orthorhombic Mo2VReS8 [Pmm2, No. 25], neutral vacancy on the Mo sublattice (v_{Mo}) (site 2 of 2), 24-atom simulation cell, with respect to the elemental phases / rev-vdW-DF2 / formation energy E_f 5.5 eV
aluminum nitride (10-10), t_film = 10.8 Å / LAK / electron affinity (EA) 2.8 eV [experiment: AlN (wurtzite, P63mc): electron affinity 1.9 eV (298 K)]
trigonal SrMgCuSb2 [P3m1, No. 156] / PET-OMAD-S (machine-learned potential) / C44 20.82 GPa / ν_H 0.361 / longitudinal acoustic velocity (polycrystalline average) 3.496 km/s / transverse sound velocity v_t of the polycrystalline aggregate 1.629 km/s / Debye temperature from elastic constants 182.8 K
trigonal GaAlNP (11-20) [P3m1, No. 156], t_film = 5.3 Å / PBEsol+D3 / electron affinity (EA) 4.4 eV
rhombohedral AuInO2 [R-3m, No. 166] / GGA-PBEsol / cell volume per atom 15 Å^3/atom
Hf3Zr2S10 [C2/m], sheet, 1 layer / rev-vdW-DF2 / cleaving energy 0.3 J/m²
RuGe2, (111)-oriented film, ~14 Å thick, outermost Ge replaced by Ir / LDA / DOS within ~0.2 eV of E_F 0.892 states/eV per atom
monoclinic Be2Zn3Se2Te3 [Cm, No. 8] / RPBE+D3+U / computed largest E_g near the Fermi energy 1.295 eV / computed E_gap (HOMO-LUMO) 1.295 eV
Hf3TiC4 [P4/mmm], (110) surface, 11.4 Å film / GGA-PBEsol / workfunction 4.2 eV
rhombohedral ordered Mg0.5Zn0.5Se [R3m, No. 160] / LDA / electron band mass 0.11 m_0
rhombohedral carbon [R-3m, No. 166], two-dimensional structure, 1-layer-thick film / rev-vdW-DF2 / cleaving energy 0.4 J/m²
wurtzite cadmium telluride (10-10) [P63mc, No. 186], t_film = 15.9 Å / HSE06@PBE / computed energy gap 1.9 eV [experiment: CdTe (P63mc): band gap 1.47 eV (film, UV-Vis absorption)]
trigonal ordered Mg0.5Zn0.5O [P3m1, No. 156], neutral vacancy on the O sublattice (V_{O}) (next to 3 Mg and 1 Zn), 36-atom simulation cell, with respect to the elemental phases / SevenNet-l3i5 (machine-learned potential) / formation energy E_f 5.7 eV
trigonal InGa5As2Sb4 [P3m1, No. 156], neutral vacancy on the Sb sublattice (V_{Sb}) (site 4 of 4), 36-atom simulation cell, with respect to the elemental phases / GGA-PBEsol (remark: doubtful) / formation energy E_f 2.5 eV
LuSi2 [P6/mmm], (11-20) surface, 10.2 Å film / GGA-PBE / workfunction 3.9 eV
orthorhombic NaIO2F2 [Cmcm, No. 63], Hg at the Na position (Hg_{Na}), 1 in every 4 substituted / r²SCAN (remark: doubtful) / net spin magnetisation per cell 1 μ_B
gallium antimonide / GGA-PBEsol / cell volume per atom 29 Å^3/atom
monoclinic ordered MgSn0.5Si0.5N2 [Pc, No. 7] / LDA / electron band mass 0.27 m_0
Cu2Sb-type MnAlGe [P4/nmm], (100) surface, 3.8 Å film / LDA / DOS within ~0.2 eV of E_F 0.867 states/eV per atom / spin polarization around the Fermi energy -51.94 % / maximum spin magnetic moment on a single atom 3.339 μ_B
potassium hexachlorotungstate(IV) [Fm3̄m, No. 225], substitutional Rb impurity at the K site, 1 in 8 / GGA-PBE (remark: doubtful) / DOS within ~0.4 eV of E_F 0.778 states/eV per atom
orthorhombic titanium monoboride [Pnma, No. 62], Hf at the Ti position (Hf_{Ti}), 1 in every 16 substituted / r²SCAN / a-axis lattice constant 6.134 Å / unit cell dimension b 3.059 Å / c-axis lattice parameter 4.583 Å / doped-site bond distance d_avg, averaged over the 7 nearest neighbours 2.433 Å / ΔV_atom/V_atom 1.477 %
indium nitride (10-10), t_film = 6.2 Å / HSEsol / electron affinity (EA) 4.5 eV [experiment: InN (P63mc): electron affinity 5.8 eV (approximate)]
Si2GeSn [R3m], (11-20) surface, 6.1 Å film, hydrogen-capped / HSE / computed minimum direct band gap 2.139 eV
monoclinic CSi4 (010) [C2/m, No. 12], t_film = 7.0 Å / GGA-PBE (remark: doubtful: it includes the strain energy of another functional's geometry) / surface energy per unit area 1.1 J/m²
tetragonal ordered AlP0.5Sb0.5 [P-4m2, No. 115], neutral vacancy on the P sublattice (V_{P}), 32-atom simulation cell, with respect to the elemental phases / LAK (remark: doubtful: it includes the strain energy of another functional's geometry) / formation energy E_f 4.5 eV
marcasite-type RuTe2 [Pnnm], (100) surface, 13.4 Å film / GGA-PBE / computed energy gap 0.0 eV [experiment: bulk RuTe2 (phase not stated): band gap 0.25 eV (thermal gap)]
EuGe2-type CaSi2 [P-3m1], neutral Ca vacancy, 27-atom cell, Ca-rich / AM05 (remark: doubtful: it includes the strain energy of another functional's geometry) / formation energy E_f 2.6 eV
trigonal ordered In0.25Ga0.75Te0.5Se0.5 [P3m1, No. 156] / PET-OMat-S+D3(BJ) (machine-learned potential) / C44 10.99 GPa / ν_H 0.252
antimony sulfide, two-dimensional structure / HSE06@PBE / computed energy gap 1.8 eV
orthorhombic WMo2Si6 (001) [C222, No. 21], t_film = 19.7 Å / GGA-PBE / workfunction 4.2 eV
HfZrN2 [P-6m2], (11-20) surface, 9.4 Å film / vdW-DF-cx / DOS within ~0.2 eV of E_F 0.497 states/eV per atom
NbSiC2 [P63mc] / MACE-MPA-0 (machine-learned potential) / G_Hill 49.82 GPa / polycrystalline Young's modulus (Hill) 131.8 GPa / C11 206.2 GPa / C12 85.32 GPa / C13 90.84 GPa / C33 172.5 GPa